Simulation summary

* MoVC2 in R-3m: PET-OMat-S (machine-learned potential) lowest optical phonon at the zone centre (negative if imaginary) -61.59 cm⁻¹
* FeNiO3 (iron nickel oxide) in R-3, no. 148: GGA-PBE magnetic moment 0.00 μB per atom
* Li3GeC2 in Imm2: GGA-PBE density 2.111 g/cm³, mean distance to the nearest neighbour 1.882 Å, lattice constant a 4.010 Å, lattice constant b 5.639 Å, lattice constant c 16.35 Å, mean distance from the Ge site to its first shell of neighbours 1.763 Å
* GaAlNAs in Pmm2, on the lattice of GaAlNP: GGA-PBE bulk modulus 129 GPa
* TiSnO4 (titanium tin oxide) in Cmmm, no. 65: revPBE volume 11.8 Å³ per atom
* half-Heusler LiZnP: DFT-LDA volume 14.8 Å³ per atom; vs lab value: volume = 16.08 Å³/atom (diffraction)
* Ga3AlN4 (gallium aluminum nitride) in P3m1, no. 156, +1% (10-10) biaxial strain: GGA-PBEsol hole mass (harmonic mean over directions) 0.505 m_e, energy relative to the unstrained cell 2.685 meV/atom, mean in-plane stress, positive in tension 3.815 GPa
* NaTlO in P63mc, -0.5% biaxial strain in the (0001) plane: PET-OMat-S (machine-learned potential) (remark: without LO-TO splitting) highest zone-center phonon 402 cm⁻¹
* RePdAgIn in F-43m, at 4 GPa: GGA-PBEsol lattice constant a 6.372 Å, density 13.23 g/cm³, mean distance to the nearest neighbour 2.759 Å, mean distance from the Re site to its 8 nearest neighbours 2.759 Å
* WMoN2 (tungsten molybdenum nitride) in Cc, no. 9, +1% (010) biaxial strain: r²SCAN volume 10.3 Å³ per atom
* tetrataenite (FeNi): r²SCAN magnetic moment 1.71 μB per atom; vs lab value: Fe0.5Ni0.5 (alloy, Fm-3m): saturation moment per atom = 1.69 μB (experimental value quoted from Swartzendruber et al.)
* TiPt2PdSi4 (titanium platinum palladium silicide) in Pm, no. 6: r²SCAN formation energy -0.58 eV per atom
* HgSb3 in I4/mmm: r²SCAN formation energy 0.32 eV per atom
* Ni4N in P-43m: GGA-PBE formation energy 0.20 eV per atom
* InBN2 in R3m, no. 160: AM05 volume 10.5 Å³ per atom
* AgAuS (silver gold sulfide) in Fddd, no. 70, under biaxial strain of +2.4% in the (001) plane, other dimensions fixed: GGA-PBE theoretical smallest direct gap 1.212 eV
* BiOBr in Pnma, no. 62: PBEsol+D3 electron effective mass 0.56 electron masses
* Ba2ZrPbO6 (barium zirconium lead oxide) in P4/mmm, no. 123, uniaxial strain ε = -3% along [001]: GLLB-SC (remark: doubtful) hole mass (harmonic mean over directions) 0.628 m_e
* high cristobalite (SiO2), under biaxial strain of +1% in the (111) plane, other dimensions fixed: Tersoff (force field) lowest optical phonon at the zone centre (negative if imaginary) -247.2 cm⁻¹
* baddeleyite (ZrO2): DFT-LDA lattice constant a 5.062 Å, lattice constant b 5.159 Å, lattice constant c 5.225 Å, density 6.082 g/cm³, β of the conventional cell 99.47 °, longest distance from Zr to its first shell of neighbours 2.220 Å; vs lab value: a = 5.147, b = 5.204, c = 5.313 Å (X-ray powder diffraction, on the paper's own axes), density = 5.89 g/cm³ (baddeleyite, specific gravity)
* CaCd2ZnO4 (calcium cadmium zinc oxide) in P3m1, no. 156: MACE-MPA-0 (machine-learned potential) elastic constant C44 20.49 GPa
* MnFeIn4O8 in F-43m, +2% biaxial strain in the (001) plane: GGA-PBEsol (remark: not the ground state) largest spin moment on one atom 4.399 μB, energy relative to the unstrained cell 5.327 meV/atom, mean in-plane stress, positive in tension 3.355 GPa
* Ni2GeSi in Pmn21, no. 31, uniaxial strain ε = -2% along [100]: PET-OMAD-S (machine-learned potential) volume 12.4 Å³ per atom
* Ga2AlP3 in I-4m2, +1.5% biaxial strain in the (001) plane: GW (G0W0 from PBE) theoretical band gap 2.00 eV
* 4H-ZnS, +0.5% (0001) biaxial strain: PET-OMat-S+D3(BJ) (machine-learned potential) energy relative to the unstrained cell 0.460 meV/atom, mean in-plane stress, positive in tension 0.745 GPa
* GaAl2 in P-3m1, +2.4% biaxial strain in the (0001) plane: r²SCAN (remark: doubtful) energy relative to the unstrained cell 5.302 meV/atom
* InGaAl2O6 (indium gallium aluminum oxide) in R3, no. 146: GGA-PBEsol lowest optical phonon at the zone centre (negative if imaginary) 164.4 cm⁻¹
* RbNaH2O2 in Pm: GGA-PBEsol formation energy -1.31 eV per atom
* BN, sheet: HSE electron affinity 1.00 eV
* AgAlTi2O6 (silver aluminum titanium oxide) in P4/mmm, no. 123: SCAN theoretical band gap 0.43 eV
* Nb3WO8 (niobium tungsten oxide) in P2/m, no. 10: PET-MAD-S 1.6 (machine-learned potential) (remark: without LO-TO splitting) highest zone-center phonon 692 cm⁻¹
* 2H-AgInO2, -3% (0001) biaxial strain: DFT-LDA (remark: without LO-TO splitting) highest zone-center phonon 682 cm⁻¹; vs lab value: unstrained AgInO2 (3-layer polytype, R-3m): highest zone-centre phonon = 614 cm⁻¹ (powder, Raman)